Simulation summary

r2SCAN gives perovskite KZnF3 (Pm-3m) a unit-cell parameter a of 4.051 Å, a density of 4.033 g/cc, an avg. NN distance r_NN of 2.193 Å and an avg. distance from K to its 12 NNs of 2.865 Å. When it is measured, a = 4.055 Å and the density is 4.024 g/cm³ (cubic perovskite, 295 K, X-ray density). r2SCAN gives Ga₂AsSb (P3m1) ([112̄0] axis strained uniaxially by +2.4%) a unit-cell parameter a of 4.165 Å, a c-axis length of 13.70 Å, a density of 5.342 g/cc, an avg. NN distance r_NN of 2.526 Å, a minimum first-shell coordination distance d_min of Ga of 2.464 Å and a maximum distance from Ga to its first-shell neighbors of 2.669 Å.